CoCuAl2 [Cmmm, no. 65], (010)-oriented surface, 9.8 Å slab by DFT-LDA -> average nearest-neighbour interatomic distance 2.376 Å, vertical distance between the film's topmost and bottommost nuclei 8.495 Å, smallest interatomic separation 2.325 Å
CdPbSSe [R3m, no. 160], (11-20)-oriented surface, 4.1 Å slab by DFT (PBEsol) -> average nearest-neighbour interatomic distance 2.571 Å, vertical distance between the film's topmost and bottommost nuclei 2.264 Å, smallest interatomic separation 2.507 Å
Ga2PAs [Pmn21, no. 31], (100)-oriented surface, 4.0 Å slab by MS2 -> calculated E_gap 2.09 eV; vs lab value: bulk GaP0.5As0.5 (alloy, F-43m): band gap 2.05 eV
Co3Se4 [C2/m, no. 12], (001)-oriented surface, 15.8 Å slab by DFT (PBEsol) -> surface energy 1.28 J/m2
Cu3Au-type PdCu3 by WC -> density of electronic states g(E) within roughly 0.4 eV on either side of the Fermi level 0.379 states/eV per atom
LiBaB3S6 [Cc, no. 9] by PET-OMAD-S (machine-learned potential) -> volume 21.8 A^3/atom; vs lab value: volume 22.00 Å³/atom (diffraction)
Al2PAs [Cm], Te substituting for As (site 2 of 3), 1 in 18 by PBE+D3 -> calculated largest energy gap near the Fermi level 1.395 eV, calculated HOMO-LUMO gap 0.000 eV
SiO2 [Fddd, no. 70], neutral vacant Si site (Va_Si), 36-atom simulation cell by r2SCAN meta-GGA -> total magnetic moment per cell 4 μB, max. atomic spin moment m_s 0.849 μB
SnGe3 [Cc, no. 9] by DFT (PBE) -> density of electronic states g(E) within roughly 0.4 eV on either side of the Fermi level 0.225 states/eV per atom
PbSnSSe [R3m, no. 160], (11-20)-oriented surface, 4.3 Å slab by DFT (PBEsol) -> surface energy 0.26 J/m2
SrPd2Ge2 [I4/mmm, no. 139], As atom occupying a Ge lattice site (As_Ge), sublattice concentration 1/10 by optB88-vdW (remark: doubtful: it includes the strain energy of another functional's geometry) -> substitution energy -0.21 eV
orthorhombic MgSiN2, (100)-oriented surface, 13.3 Å slab by DFT (PBE) -> average nearest-neighbour interatomic distance 1.799 Å, vertical distance between the film's topmost and bottommost nuclei 11.70 Å, smallest interatomic separation 1.650 Å
monoclinic NbTe2, neutral vacant Te site (Va_Te) (site 3 of 3), 27-atom simulation cell, Nb-rich chemical potentials by DFT (PBEsol) -> defect formation enthalpy ΔH_f 2.30 eV
rock-salt SnSe [Fm-3m, no. 225], (001)-oriented surface, 11.9 Å slab by MS2 -> surface energy 0.17 J/m2
Ni2Ge [P63/mmc, no. 194], (11-20)-oriented surface, 4.0 Å slab by DFT (PBEsol) -> work function 4.85 eV
HfZrTi2Mo2N6 [Pm, no. 6] by vdW-DF-cx -> density of electronic states g(E) within roughly 0.4 eV on either side of the Fermi level 0.333 states/eV per atom
GeSiCSn [P3m1, no. 156], (11-20)-oriented surface, 3.7 Å slab by DFT (PBE) -> calculated E_gap 0.77 eV
HfC, (001) film, about 14 Å thick by DFT (PBEsol) -> density of electronic states g(E) within roughly 0.2 eV on either side of the Fermi level 0.129 states/eV per atom
TaNb3O8 [Cmmm], (010) surface, 10.5 Å film by RPBE -> work function 3.60 eV
Bi6Te6Se2S, sheet by DFT (PBE) -> calculated E_gap 0.89 eV
GaAlP2 [R3m, no. 160], (11-20)-oriented surface, 5.8 Å slab by DFT (PBE) -> average nearest-neighbour interatomic distance 2.357 Å, vertical distance between the film's topmost and bottommost nuclei 4.306 Å, smallest interatomic separation 2.338 Å
Cs2ZnS2O6 [R-3m, no. 166] by PW91 -> harmonic mean of the directional hole effective masses 5.896 m_e
ScAlN2 [P3m1, no. 156], (11-20)-oriented surface, 10.0 Å slab by HSE06 hybrid DFT -> calculated E_gap 3.20 eV
zinc-blende SiGe [F-43m, no. 216] by r2SCAN meta-GGA -> volume 21.3 A^3/atom
Al5PAs3Sb [Cm, no. 8] by r2SCAN+D3(BJ) -> calculated E_gap 1.13 eV
Zr2InC MAX phase [P63/mmc] by DFT-LDA -> density of electronic states g(E) within roughly 0.2 eV on either side of the Fermi level 0.290 states/eV per atom
SnHfO3 [R-3, no. 148], two-dimensional (2D) nanosheet, 1 ML by HSE06@PBE -> calculated E_gap 4.76 eV
rutile GeO2 [P42/mnm, no. 136], (100)-oriented surface, 8.9 Å slab by HSE06@PBE -> calculated E_gap 3.97 eV; vs lab value: bulk GeO2 (rutile, P42/mnm): optical gap 5.35 eV (direct-allowed transition)
NaInS2 [R-3m], (11-20) surface, 7.6 Å film by DFT (PBEsol) -> average nearest-neighbour interatomic distance 2.561 Å, vertical distance between the film's topmost and bottommost nuclei 6.411 Å, smallest interatomic separation 2.468 Å
Sc2InN3 [Immm, no. 71] by DFT (PBEsol) -> calculated E_gap 1.07 eV
Al4TeSeS2, two-dimensional (2D) nanosheet by MS2 (remark: doubtful) -> electron affinity (EA) 3.84 eV
MgCdZn3Se5 [Imm2, no. 44], (100)-oriented surface, 6.1 Å slab by BLYP (remark: doubtful: it includes the strain energy of another functional's geometry) -> surface energy 0.34 J/m2